Simulation summary

Task: estimate the r2SCAN+rVV10 result for B2 CsBr.
Answer: compression modulus 18 GPa
When it is measured, the bulk modulus is 15.93 GPa (CsCl structure, 298 K, from single-crystal elastic constants).

Task: estimate the LAK result for pyrite-type SiP2 (Pa-3, no. 205).
Answer: volume per atom 15.8 A^3/atom
When it is measured, the volume is 15.36 Å³/atom (diffraction).

Task: estimate the AM05 result for K2EuSiSe5 (P21/c).
Answer: lattice parameter a 11.660 Å, b-axis lattice constant 9.860 Å, unit-cell edge length c 8.825 Å and lattice parameter β 90.31 degrees

Task: estimate the PET-OMATPES (a learned potential that was trained on r2SCAN), at its own relaxed structure and not DFT's result for hexagonal VCo3 (P6_3/mmc, no. 194).
Answer: volume per atom 10.5 A^3/atom
In the lab, VCo3 (P6/mmm) shows a volume of 11.21 Å³/atom (diffraction).

Q: What does HSE06 give for orthorhombic La2ZrS5 (Pnma, no. 62)?
A: The lattice parameter a is 11.562 Å, the b-axis lattice constant is 8.178 Å and the unit-cell edge length c is 7.417 Å.
As measured, La2ZrS5 (Pnma) has a = 11.478, b = 8.201, c = 7.38 Å (100 K, diffraction, on the paper's own axes).

Task: estimate the vdW-DF3-opt2 result for Ba(IO3)2·H2O (C2/c).
Answer: volume per atom 14.6 A^3/atom
As measured, it has a volume of 14.91 Å³/atom (diffraction).

Q: What does optB88-vdW give for Heusler Pd2ZrAl (Fm-3m)?
A: The volume per atom is 16.8 A^3/atom.

Q: What does r2SCAN give for Mn2SiO4 (Pnma)?
A: The computed VBM–CBM gap is 2.27 eV.

Q: What does revPBE give for hexagonal BaMnO3 (P6_3mc, no. 186) (remark: in its own antiferromagnetic order)?
A: The total magnetic moment per atom is 0.00 μB per atom.

Q: What does r2SCAN give for Cu3SbSe4 (I-42m)?
A: The shear modulus (isotropic average) is 23.8 GPa, the polycrystalline Young's modulus E is 63.7 GPa, the isotropic Poisson's ratio is 0.340, the elastic stiffness coefficient c11 is 86.9 GPa, the elastic stiffness coefficient c12 is 56.8 GPa and the elastic stiffness coefficient c13 is 55.9 GPa.
In the lab, it shows a shear modulus of 19 GPa (298 K), a Young's modulus of 53 GPa (298 K) and a Poisson's ratio of 0.3 (polycrystal, 96.6% dense, 295 K, from measured sound velocities).

Task: estimate the AM05 result for B20 RuGe.
Answer: lattice parameter a 4.818 Å
When it is measured, a = 4.85 Å (cubic).

Q: What does LAK give for tetragonal CsO2?
A: The formation energy from the elements is -0.98 eV atom⁻¹.
As measured, it has a formation enthalpy of -297 kJ/mol (298 K).

Q: What does evGW0 give for monoclinic K2Sn2S5 (C2/c, no. 15) (geometry optimized at the r²SCAN+rVV10 level)?
A: The computed VBM–CBM gap is 2.97 eV.
Experiment gives it a band gap of 2.36 eV (monoclinic).

Q: What does r2SCAN0 give for anatase TiO2?
A: The lattice parameter a is 3.750 Å and the unit-cell edge length c is 9.529 Å.
In experiments on it, a = 3.784, c = 9.515 Å (anatase).

Q: What does PET-OMATPES (a learned potential that was trained on r2SCAN), at its own relaxed structure and not DFT's give for alpha-Sb2O3?
A: The formation energy from the elements is -1.42 eV atom⁻¹.
When it is measured, the formation enthalpy is -1440.6 kJ/mol for Sb4O6, or -1.4931 eV/atom (cubic, 298 K).

Q: What does optB88-vdW give for orthorhombic InI (Cmcm, no. 63)?
A: The volume per atom is 38.0 A^3/atom.
Experimentally, it has a volume of 37.20 Å³/atom (diffraction).

Task: estimate the MS2 result for cubic Ru2VSi (Fm-3m, no. 225).
Answer: formation energy from the elements -0.61 eV atom⁻¹

Task: estimate the PBEsol result for BaEr2ZnO5 (Pnma) (remark: 4f levels left out).
Answer: computed smallest valence-to-conduction band separation at the same k-point 3.07 eV

Task: estimate the optB88-vdW result for Ba5In4Te4S7 (Imm2).
Answer: lattice parameter a 4.407 Å, b-axis lattice constant 39.285 Å and unit-cell edge length c 7.394 Å
In experiments on it, a = 4.376, b = 39.11, c = 7.345 Å (293 K, diffraction, on the paper's own axes).

Task: estimate the BLYP result for Er (P63/mmc).
Answer: volume per atom 31.7 A^3/atom
In the lab, Er (P63/mmc) shows a volume of 30.64 Å³/atom (diffraction).

Q: What does HSE06 give for zincblende ZnSe (F-43m, no. 216)?
A: The optical dielectric constant is 6.04.
Measurements on it find an electronic permittivity of 5.9 (cubic).

Q: What does revPBE+D3 give for monoclinic Bi4O3(BO3)2 (P2_1/c, no. 14)?
A: The volume per atom is 13.7 A^3/atom.
When it is measured, the volume is 13.55 Å³/atom (diffraction).

Q: What does MS2 give for triclinic K2Au2SnS4 (P-1, no. 2)?
A: The formation energy from the elements is -0.67 eV atom⁻¹.

Task: estimate the vdW-DF2 result for cubic HoIr (Pm-3m, no. 221).
Answer: volume per atom 21.4 A^3/atom
Experiment gives HoIr (Pm-3m) a volume of 19.36 Å³/atom (diffraction).